Calculations on OsCa3LiO6 (R-3c) with DFT (LDA) yield a spin magnetic moment of Os of 1.04 μ_B. Measurements on it find an ordered moment of 2.2 μB (for Os, neutron powder diffraction). Calculations on kesterite ZnCu2GeSe4 with DFT-PBEsol yield a cell length a of 5.561 Å and a cell parameter along the c axis of 11.066 Å. Experimentally, it has a = 5.61 Å (X-ray diffraction). With optB86b-vdW, we obtain for gamma-WO3 a mean atomic volume of 13.1 Å³ per atom. In the lab, it shows a volume of 13.22 Å³/atom (diffraction). Calculations on chalcopyrite AlAgTe2 with HSE06, corrected for spin-orbit coupling yield a calculated minimum direct band gap of 1.89 eV. Experimentally, AlAgTe2 (I-42d) has a band gap of 2.27 eV (300 K, room-temperature measurement quoted from Tell et al.). With PBE+D3, we obtain for AlB2-type TaB2 (P6/mmm) a compression modulus of 320 GPa. As measured, TaB2 (P6/mmm) has a bulk modulus of 336.3 GPa (AlB2-type hexagonal, powder, equation of state from high-pressure X-ray diffraction). With DFT (LDA), we obtain for MgCaSi (Pnma) a longitudinal wave velocity v_l of 6.97 km/s, a shear sound velocity of 4.30 km/s and a Debye temperature θ_D of 507 K. With AM05, we obtain for cubic Laves phase LaAl2 (Fd-3m) a compression modulus of 73 GPa. As measured, LaAl2 (Fd-3m) has a bulk modulus of 69 GPa. Calculations on chalcopyrite FeCuS2 with rVV10 (remark: in its own antiferromagnetic order) yield a net magnetization of 0.00 μB per atom. Calculations on alpha-NaVO3 (C2/c) with r2SCAN0 yield a mean atomic volume of 13.6 Å³ per atom. Experimentally, NaVO3 (Cc) has a volume of 13.74 Å³/atom (diffraction). With LAK, we obtain for CrNaSi2O6 (C2/c) an enthalpy of formation of -2.81 eV/atom. Calculations on Fe2BaSe3 (Pnma) with DFT (LDA) yield a mean atomic volume of 20.7 Å³ per atom. Measurements on it find a volume of 24.50 Å³/atom (5 K, diffraction). With optB86b-vdW, we obtain for CdI2-type TiCl2 (P-3m1) a cell length a of 3.310 Å and a cell parameter along the c axis of 6.203 Å. In the lab, TiCl2 (P-3m1) shows a = 3.561, c = 5.875 Å. With PBE+D3, we obtain for M'-TaYO4 (P2/c) a calculated electronic band gap of 4.08 eV. When it is measured, the optical gap is 5.1 eV (at an unstated temperature, from absorption and luminescence, on a powder). With LAK, we obtain for Heusler SnMnPd2 a mean atomic volume of 17.4 Å³ per atom. As measured, it has a volume of 16.25 Å³/atom (diffraction). With r2SCANh, we obtain for Ca2Mg5Si8O24H2 (C2/m) (remark: of the electrons alone, at long wavelengths) a refractive index of 1.60 and a birefringence of 0.0283. As measured, it has a refractive index of 1.61 (tremolite, at 589 nm) and a size of the birefringence of 0.027 (tremolite). Calculations on antifluorite Be2C with DFT-PBEsol yield a cell length a of 4.316 Å. Experiment gives Be2C (Fm-3m) a = 4.33 Å (CaF2 type).